Calculated properties

As measured, Fe4Al13 (C2/m) has a = 15.495, b = 8.084, c = 12.491 Å (monoclinic, powder XRD, on the paper's own axes).
Task: estimate the AM05 result for monoclinic Fe₄Al₁₃.
Answer: lattice constant a 15.319 Å, lattice constant b 7.947 Å, lattice constant c 12.324 Å and cell angle β 107.67 degrees

In experiments on La10OSe14 (I41/acd), the volume is 26.52 Å³/atom (153 K, diffraction).
Q: What does r2SCAN+rVV10 give for La₁₀OSe₁₄ (space group I4₁/acd)?
A: The volume is 26.7 Å³/atom.

Experiment gives Ba2BiInS5 (Cmc21) a volume of 27.36 Å³/atom (293 K, diffraction).
Task: estimate the vdW-DF-cx result for Ba₂BiInS₅ (space group Cmc2₁).
Answer: volume 26.6 Å³/atom

In the lab, RbY(TeO3)2 (Pnma) shows a volume of 17.90 Å³/atom (298 K, diffraction).
Q: What does PBEsol give for RbY(TeO₃)₂ (space group Pnma)?
A: The volume is 17.8 Å³/atom.

Task: estimate the PBEsol result for calcite-type FeBO₃.
Answer: energy of formation -1.82 eV/atom

Experimentally, LaFeO3 (Pnma) has a volume of 12.10 Å³/atom (50 K, diffraction).
Q: What does optB86b-vdW give for LaFeO₃ perovskite (space group Pnma)?
A: The volume is 11.4 Å³/atom.

Q: What does MS2 give for LaCuOTe (space group P4/nmm)?
A: The volume is 19.9 Å³/atom.

Task: estimate the revPBE+D3 result for type-II clathrate Na₃Si₁₇.
Answer: volume 19.3 Å³/atom

As measured, Ca4Al6WO16 (I-43m) has a volume of 14.85 Å³/atom (diffraction).
Q: What does r2SCAN+rVV10 give for sodalite-type Ca₄Al₆WO₁₆ (space group I4̄3m)?
A: The volume is 15.1 Å³/atom.

When GeS2 (Fdd2) is measured, a = 11.66, b = 22.34, c = 6.86 Å (diffraction, on the paper's own axes).
Task: estimate the r2SCAN result for orthorhombic GeS2 (space group Fdd2).
Answer: lattice constant a 11.692 Å and lattice constant b 22.731 Å

Task: estimate the revPBE+D3 result for NaAl11O17 (space group P63/mmc).
Answer: energy of formation -2.88 eV/atom

In the lab, Na2O2 (P-62m) shows a volume of 12.40 Å³/atom (diffraction).
Q: What does vdW-DF-cx give for Na₂O₂ (space group P6̄2m)?
A: The volume is 12.6 Å³/atom.

When Bi12TiO20 (I23) is measured, the volume is 16.09 Å³/atom (293 K, diffraction).
Task: estimate the LDA result for sillenite-type Bi₁₂TiO₂₀.
Answer: volume 15.2 Å³/atom

Experimentally, TmCd (Pm-3m) has a volume of 24.21 Å³/atom (diffraction).
Q: What does optB88-vdW give for CsCl-type TmCd (space group Pm3̄m)?
A: The volume is 24.7 Å³/atom.

Q: What does BLYP give for cubic GaMo₄S₈?
A: The spin moment of Mo is 0.17 μB.

In the lab, NbO2 (I41/a) shows a band gap of 0.88 eV.
Q: What does r2SCAN+D4 give for body-centered tetragonal NbO₂ (space group I4₁/a)?
A: The calculated band gap is 0.70 eV.

When Cu3Sn (phase not stated) is measured, the formation enthalpy is -8 kcal/mol, or -0.087 eV/atom (298 K).
Q: What does PBEsol give for epsilon-Cu₃Sn (space group Cmcm)?
A: The energy of formation is -0.02 eV/atom.

Task: estimate the HSE06 result for KNb3O8 (space group Cmcm).
Answer: energy of formation -2.72 eV/atom

In experiments on Sn (Fd-3m), the bulk modulus is 43 GPa (diamond cubic (alpha)).
Q: What does vdW-DF2 give for α-Sn (space group Fd3̄m)?
A: The bulk modulus is 27 GPa.

Experimentally, WOCl4 (I4) has a = 8.463, c = 3.989 Å (tetragonal, X-ray powder diffraction).
Task: estimate the PBE+U result for WOCl₄ (space group I4).
Answer: lattice constant a 9.720 Å and lattice constant c 3.973 Å

When CuCrO2 (R-3m) is measured, a = 2.975, c = 17.103 Å (polycrystal, XRD).
Q: What does revPBE+D3 give for CuCrO₂ (space group R3̄m)?
A: The lattice constant a is 2.918 Å and the lattice constant c is 17.415 Å.

When CsI (Pm-3m) is measured, the bulk modulus is 12.5 GPa (CsCl type, 300 K, adiabatic, from measured single-crystal constants, ultrasonic pulse).
Task: estimate the RPA result for CsCl-type CsI (space group Pm-3m) (on the r2SCAN+rVV10 structure).
Answer: bulk modulus 14 GPa

Q: What does revPBE give for K₂Mo₂O₇ (space group P1̄) (remark: it relaxed far from the starting structure)?
A: The energy of formation is -2.01 eV/atom.

Task: estimate the r2SCAN+D3 result for 3R-CuInO₂ (remark: the highest polar mode's).
Answer: TO phonon at Γ 625 cm⁻¹